Calculated properties

| Formula | Symmetry | System | Method | Remark | Volume [Å3/atom] | measured |
|---|---|---|---|---|---|---|
| 1T-SiTe2 | P-3m1 | - | r²SCAN+rVV10 | - | 27.9 | - |
| La2Al2Se | R-3m | - | DFT-r2SCAN | - | 27.0 | - |
| Hf2TaIn | P4/mmm | - | PET-OMat-S (machine-learned potential) | - | 21.1 | - |
| Cu2SiSeS3 | P1 | - | DFT-r2SCAN | - | 19.5 | - |
| FeCu4In | F-43m | - | PET-OMat-S (machine-learned potential) | not the ground state | 13.7 | - |
| Ti2Pt2SnSi | P-4m2 | - | DFT-PBEsol | - | 18.0 | - |
| V2NbMo | P4/mmm | - | DFT-PBEsol | - | 14.6 | - |
| boron nitride | P-6m2 | uniaxial [1-100] strain of -3% | rVV10 | - | 8.9 | unstrained BN (F-43m): volume 5.91 Å³/atom (diffraction) |
| InP | P-6m2 | - | DFT-r2SCAN | - | 21.6 | InP (F-43m): volume 25.03 Å³/atom (diffraction) |
| 2H-tantalum disulfide | - | uniaxial [1-100] strain of -1.5% | r²SCAN+D3(BJ) | - | 19.1 | unstrained TaS2 (P63/mmc): volume 19.18 Å³/atom (diffraction) |
| Mg2CuGaS4 | I-42m | - | DFT-PBEsol | - | 20.3 | - |
| PtNiCu2 | P4/mmm | - | r²SCAN+rVV10 | - | 12.1 | - |